According to B3LYP, monoclinic Nd2Ti2O7 (space group P2_1) has a low-frequency dielectric constant of 38. Measurements on Nd2Ti2O7 (P21) find a static permittivity of 36 (ceramic, microwave frequency). At the DFT (LDA) level, zinc-blende AlAs shows a low-frequency dielectric constant of 11. Experiment gives it a static permittivity of 10.06 (300 K). According to DFT-PBEsol, rock-salt MgS (space group Fm-3m) has a low-frequency dielectric constant of 15. In the lab, MgS (Fm-3m) shows a static permittivity of 11 (rock salt). According to r2SCAN+D4, BaGa2Ge2O8 (space group P2_1/c) has a low-frequency dielectric constant of 7. Measurements on it find a static permittivity of 7 (P21/a, ceramic, at ~13 GHz, 98% dense). According to DFT (r2SCAN), Cs2W3O9(TeO3) (space group P63) has a low-frequency dielectric constant of 21. At the DFT-PBEsol level, scheelite CaWO4 shows a low-frequency dielectric constant of 12. As measured, it has a static permittivity of 10.7 (powder, microwave permittivity measurement). According to DFT (LDA), montebrasite (LiAl(PO4)(OH)) has a low-frequency dielectric constant of 7. According to HSEsol, Mg4Nb2O9 (space group P-3c1) has a low-frequency dielectric constant of 13. When it is measured, the static permittivity is 11 (ceramic, microwave frequency). According to HSEsol, wolframite-type MgMoO4 (space group P2/c) has a low-frequency dielectric constant of 14. Experiment gives MgMoO4 (C2/m) a static permittivity of 7.07 (ceramic, microwave frequency). At the PBE+D3 level, scheelite-type BaMoO4 (space group I4_1/a) shows a low-frequency dielectric constant of 10. Experiment gives it a static permittivity of 8.6 (polycrystal, microwave dielectric measurement). According to r2SCAN+D3, with HSE06's ε∞, Mn4Nb2O9 (space group P-3c1) (remark: D3 may have made this false) has a low-frequency dielectric constant of 19. Experiment gives it a static permittivity of 16 (at microwave frequency). At the revPBE level, seligmannite (PbCuAsS3) shows a low-frequency dielectric constant of 18. Experimentally, it has a static permittivity of 40 (seligmannite, 295 K, at 2 GHz). According to revPBE+D3, rhombohedral perovskite PrAlO3 has a low-frequency dielectric constant of 24. When it is measured, the static permittivity is 25 (approximate). At the DFT (LDA) level, marshite (CuI) shows a low-frequency dielectric constant of 8. Experiment gives it a static permittivity of 6.5 (experimental value quoted from Hanson et al.). According to DFT-PBEsol, LiGdF4 (space group I4_1/a) has a low-frequency dielectric constant of 9. According to RPBE, ZnMoO4 (space group P-1) (remark: it relaxed far from the starting structure) has a low-frequency dielectric constant of 10. When it is measured, the static permittivity is 8.67 (ceramic, microwave frequency). At the PBE0 level, pyrite FeS2 (space group Pa-3) shows a low-frequency dielectric constant of 10. Measurements on it find a static permittivity of 26.31 (infrared reflectivity oscillator fit). At the hybrid DFT (HSE06) level, zinc-blende AgI shows a low-frequency dielectric constant of 6. When AgI (F-43m) is measured, the static permittivity is 7 (zinc blende). At the HSE06+D3 level, fersmite (CaNb2O6) shows a low-frequency dielectric constant of 18. In the lab, CaNb2O6 (Pbcn) shows a static permittivity of 22.8 (298 K, component 11, at 5-500 kHz). According to HSE06+D3, α-BiTaO4 has a low-frequency dielectric constant of 55. In the lab, BiTaO4 (phase not stated) shows a static permittivity of 43.5 (ceramic, at microwave frequency). According to DFT (r2SCAN), spinel ZnGa2O4 has a low-frequency dielectric constant of 10. In the lab, it shows a static permittivity of 10.5 (microwave Hakki-Coleman resonator). At the HSEsol level, rutile SnO2 (space group P42/mnm) shows a low-frequency dielectric constant of 11. In experiments on SnO2 (P42/mnm), the static permittivity is 14 (cassiterite, natural mineral grains). At the DFT (r2SCAN) level, cubic BN shows a low-frequency dielectric constant of 7. Experiment gives BN (F-43m) a static permittivity of 7.1 (cubic, 300 K, IR reflectivity). According to r2SCAN+U, with HSE06's ε∞, rock-salt CoO (space group Fm-3m) has a low-frequency dielectric constant of 14. In the lab, it shows a static permittivity of 12.9 (single crystal, 298 K, dielectric measurement).